At the r2SCAN+rVV10 level, Pr2Rh2Cd in P4/mbm, no. 127 shows a density of 8.84 g/cm³, an energy above competing phases of 34 meV/atom and a states at Fermi level of 0.69 per eV per atom.
According to r2SCAN+rVV10, Lu2SnC in P63/mmc (wavelength: 633, thickness: 10) has a least plasma energy over polarisations of 1.47 eV, a reflectance at 633 nm of 57 %, a plasmonic quality −ε1/ε2 at 633 nm of 0.28, a lightness L* of 78, a redness a* of 1 and a yellowness b* of 5.
At the PBE level, CaPtAl6 in P4/mmm, no. 123 shows a volume of 19.6 Å³ per atom.
According to r2SCAN, Cs2NaSbSe4 in I-42m, no. 121 has an electronic permittivity of 4.35.
At the HSE06 with spin-orbit coupling level, HfNI in Pmmn shows a band gap with spin-orbit coupling in HSE06 of 2.52 eV, a spin splitting at the valence edge in HSE06 of 0.000 meV, a Rashba coefficient of the valence edge in HSE06 of 0.00 eV Å, a spin splitting at the conduction edge in HSE06 of 0.000 meV, a Rashba coefficient of the conduction edge in HSE06 of 0.00 eV Å and a valley splitting of the valence edge in HSE06 of 0.000 meV.
At the r2SCAN+rVV10 level, ScThS3 in Cmcm shows a volume of 21.2 Å³ per atom.
At the r2SCAN level, Y2HfN3 in Immm, no. 71 shows a density of 8.22 g/cm³, an energy above competing phases of 22 meV/atom, a cohesive energy of 6.79 eV/atom and a states at Fermi level of 0.18 per eV per atom.
At the rev-vdW-DF2 level, (NO2)H3F4 in Cm, no. 8 shows a calculated band gap of 3.36 eV.
According to r2SCAN, CsVWO6 in Cm, no. 8 has a net magnetic moment of 0.00 μB per atom.
At the PBE level, K4Cl in P-3m1 shows a net magnetic moment of 0.00 μB per atom.
Experiment gives LaPt2 (Fd-3m) a volume of 19.63 Å³/atom (diffraction). According to r2SCAN, cubic Laves phase LaPt2 has a volume of 19.9 Å³ per atom.
When Ge (diamond structure, Fd-3m) is measured, the cohesive energy is 372 kJ/mol, or 3.86 eV per atom. When Ge (fcc, Fd-3m) is measured, the density is 5.32 g/cm³ (293 K). At the r2SCAN level, Ge in Fm-3m shows a density of 6.34 g/cm³, a cohesive energy of 3.30 eV/atom and a states at Fermi level of 0.43 per eV per atom.